{"compound": "ZnPN", "space_group": "Cc", "method": "HSEsol", "E_f [eV per atom]": -0.35}
{"compound": "Rb₂In₄O₇", "space_group": "P3̄1m", "method": "r2SCAN", "E_f [eV per atom]": -1.77}
{"compound": "TaRe₂", "space_group": "I4/mmm", "method": "PBE", "E_f [eV per atom]": -0.10}
{"compound": "Ba2Ca(BO3)2", "space_group": "C2/m", "method": "PBE", "E_f [eV per atom]": -2.85}
{"compound": "GdScWO₆", "space_group": "P321", "method": "PBE0", "E_f [eV per atom]": -3.08}
{"compound": "KMn(CO₃)₂", "space_group": "P1̄", "method": "r²SCAN+U", "E_f [eV per atom]": -1.82}
{"compound": "K₄Fe₃RuO₈", "space_group": "P4̄", "method": "r2SCAN", "E_f [eV per atom]": -1.58}
{"compound": "CdAl₂S₄", "space_group": "P4̄2c", "method": "r2SCAN", "E_f [eV per atom]": -1.13}
{"compound": "TaSCl2", "space_group": "C2/m", "method": "rev-vdW-DF2", "E_f [eV per atom]": -1.15}
{"compound": "Cd₅I₈Br₂", "space_group": "I4̄", "method": "PBE", "E_f [eV per atom]": -0.67}
{"compound": "Ni₆Be₃Si₂", "space_group": "R3̄m", "method": "r2SCAN", "E_f [eV per atom]": -0.44}
{"compound": "Ti₂NbRh", "space_group": "Fm3̄m", "method": "r2SCAN", "E_f [eV per atom]": -0.38}
{"compound": "SrCaMg₂Si₂", "space_group": "Pmn2₁", "method": "r2SCAN", "E_f [eV per atom]": -0.48}
{"compound": "AgIn₃Sb₂Te₂", "space_group": "P4̄m2", "system": "ISPIN = 1", "method": "r²SCAN+rVV10", "E_f [eV per atom]": -0.26}
{"compound": "BaCu₂As₂", "space_group": "I4/mmm", "method": "r2SCAN", "E_f [eV per atom]": -0.61}
{"compound": "TiAuGa", "space_group": "P6₃/mmc", "method": "r2SCAN", "E_f [eV per atom]": -0.48}
{"compound": "Th₇C₃O₂", "space_group": "Immm", "method": "r2SCAN", "E_f [eV per atom]": -1.16}
{"compound": "MgHfN2", "space_group": "R-3m", "method": "r2SCAN", "E_f [eV per atom]": -1.69}
{"compound": "RbAlO₂", "space_group": "P2/m", "method": "r2SCAN", "E_f [eV per atom]": -2.73}
{"compound": "Ag₃F₈", "space_group": "P1̄", "method": "r²SCANh", "E_f [eV per atom]": -1.19}
{"compound": "Ni₄SiB", "space_group": "P6̄", "method": "r2SCAN", "E_f [eV per atom]": -0.39}
{"compound": "Na₂HgHfF₈", "space_group": "I4̄", "method": "r2SCAN", "E_f [eV per atom]": -3.13}
{"compound": "CdSiAs₂", "space_group": "P4̄m2", "method": "r²SCAN+rVV10", "E_f [eV per atom]": -0.09, "measured": "CdSiAs2 (I-42d): formation enthalpy -74.5 kJ/mol"}
{"compound": "Ti₃Ni", "space_group": "Pm3̄n", "method": "r2SCAN", "E_f [eV per atom]": -0.18}
{"compound": "Li₄Mn₃CrO₈", "space_group": "C2/m", "method": "r²SCAN+U", "E_f [eV per atom]": -2.21}
{"compound": "Nb₃S₅", "space_group": "Cm", "method": "PBE", "E_f [eV per atom]": -1.16}
{"compound": "α-MoB", "method": "r2SCAN", "E_f [eV per atom]": -0.53, "measured": "formation enthalpy -103.9 kJ/mol (powder, 298 K)"}
{"compound": "Cs2CrO4", "space_group": "Cmcm", "method": "r2SCAN", "E_f [eV per atom]": -2.13, "measured": "Cs2CrO4 (Pnma): formation enthalpy -1430 kJ/mol (298 K, thermochemical tables)"}
{"compound": "NaBe₂BO₃F₂", "space_group": "R3", "method": "r2SCAN", "E_f [eV per atom]": -2.92}
{"compound": "ZrOs₂Si₂", "space_group": "Pbcm", "method": "r2SCAN", "E_f [eV per atom]": -0.65}
{"compound": "UNiGa₂", "space_group": "Cmcm", "method": "r2SCAN", "E_f [eV per atom]": -0.40}
{"compound": "baddeleyite TiO₂", "method": "r2SCAN", "E_f [eV per atom]": -3.29, "measured": "TiO2 (phase not stated): formation enthalpy -944.7 kJ/mol (298 K)"}